## TlAsTeO₆ in Imma
DFT-r2SCAN results
volume: 13 Å3/atom

## Li2CdCl4 in C2
r2SCAN+rVV10 results
volume: 22 Å3/atom

## LiAsSe₂ in R-3
DFT-r2SCAN results
volume: 24 Å3/atom
observed: LiAsSe2 (Cc): volume 21.74 Å³/atom (100 K, diffraction)

## Ba₃FeTe₄Br in I4/mcm
DFT-PBE results
volume: 36 Å3/atom

## CeScS2 in P-3m1
DFT-PBE results
volume: 21 Å3/atom

## CuW₃Te₂I₃ in P-1
r2SCAN+rVV10 results
volume: 27 Å3/atom

## Li4HgAs2Se8 in P-4
DFT-r2SCAN results
volume: 25 Å3/atom

## Cs2PtCl4 in P4/mmm
r2SCAN+rVV10 results
volume: 36 Å3/atom
observed: Cs2PtCl4 (Cmcm): volume 37.50 Å³/atom (diffraction)

## CH3PCl3 in P1
r2SCAN+D4 results
volume: 19 Å3/atom

## ScVF6 in Fm-3m
r2SCAN+U results
volume: 15 Å3/atom

## La2FeRhO6 in P21/c
DFT-PBE results
volume: 13 Å3/atom

## ScMg₂H₆ in I4/mmm
DFT-PBE results
volume: 9 Å3/atom